Formula	Symmetry	System	experiment	Functional	Remark	Result
SiO2	P6322, no. 182	-1.6% uniaxial strain along [0001]	-	TASK	doubtful	mh* (harmonic average over directions) 1.627 mₑ
Sc2TaCo	Imm2	-	-	PBEsol	-	formation energy from the elements -0.06 eV/atom
vanadium telluride (V3Te4)	C2/m, no. 12	-	a = 14.099, b = 3.715, c = 6.687 Å (single crystal, single-crystal diffraction, on the paper's own axes)	PBEsol	-	lattice parameter a 14.01 angstrom; b 3.563 angstrom; unit-cell parameter c 6.570 angstrom; mass density 7.467 g/cm3; ⟨dNN⟩ 2.644 angstrom; conventional unit cell angle β 115.9 deg
lanthanum yttrium antimonide (La5YSb6)	C2/m, no. 12	-	-	TM	doubtful: it includes the strain energy of another functional's geometry	formation energy from the elements -1.27 eV/atom
InGa4P5	Cm	-	-	LDA	doubtful: it includes the strain energy of another functional's geometry	formation energy from the elements -0.34 eV/atom
Pb3GeHg2Te6	Cmmm, no. 65	-	-	LDA	-	calculated E_gap 0.00 eV
Hf6InGaN	F-43m	-	-	PET-OMat-S (machine-learned potential)	-	formation energy from the elements -0.53 eV/atom
intermetallic Ta3Ni2	I4/mmm, no. 139	-	-	PBEsol	-	wavenumber of the lowest-lying optical phonon at the Brillouin zone centre (negative if imaginary) 102.8 cm^-1
Hf3Br2Cl4	P3m1, no. 156	-0.75% biaxial strain in the (0001) plane	-	HSE06+D3	-	calculated E_gap 1.08 eV
Sr2TaNO3	Immm, no. 71	at 2 GPa	-	M11	-	calculated E_gap 7.06 eV
Al6AsS4	Cmcm	-	-	HSE06	-	calculated E_gap 0.00 eV
Ta2RuPt	Cmmm	-	-	r2SCAN	-	volume per atom 16.0 A^3/atom
intermetallic MnFe5PtCo	Amm2, no. 38	-	-	PBEsol+SOC	-	electronic density of states near the Fermi level (within about 0.2 eV) 0.807 states/eV per atom; maximum local spin moment 2.849 Bohr magnetons; maximum on-site orbital magnetic moment (absolute value) 0.080 Bohr magnetons
intermetallic Fe7Pt	Cmmm, no. 65	-2% biaxial strain in the (010) plane	-	PBEsol	-	electronic density of states near the Fermi level (within about 0.2 eV) 0.906 states/eV per atom; spin polarization ratio near the Fermi energy 13.59 %; maximum local spin moment 2.513 Bohr magnetons; mean biaxial stress (tension positive) -9.542 GPa
huanzalaite (MgWO4)	-	+1% biaxial strain in the (001) plane, other dimensions held	unstrained MgWO4 (wolframite, monoclinic, P2/c): band gap = 4.06 eV	M06-SX	-	calculated E_gap 5.55 eV
Al2IBr	C2/m	-	-	r2SCAN-L	-	electron effective mass m* 0.57 mₑ